DFT results

| formula | symmetry | case | method | mean atomic volume [Å3/atom] | experiment |
|---|---|---|---|---|---|
| GeTiN2 | R-3m, rhombohedral | under 15 GPa pressure | PET-OMAD-S (machine-learned potential) | 9.6 | - |
| TiSO5 | Pnma, orthorhombic | under 6 GPa pressure | PBEsol | 13.0 | TiSO5 (Pnma) at ambient pressure: volume 12.95 Å³/atom (298 K, diffraction) |
| HfNbC2 | P4/mmm | - | revTPSS | 11.7 | - |
| zinc blende gallium phosphide | F-43m, cubic | - | PW91 | 21.2 | volume 20.24 Å³/atom (diffraction) |
| Ga4P | P-43m, cubic | - | LDA | 19.4 | - |
| Zr3Ge3N8 | R3, rhombohedral | - | r2SCAN | 12.8 | - |
| WCoAs | P4/nmm, tetragonal | - | LDA | 13.0 | - |
| Pb4SnSe5 | R-3m, rhombohedral | (0001) plane strained biaxially by -0.5% | PBEsol | 27.9 | - |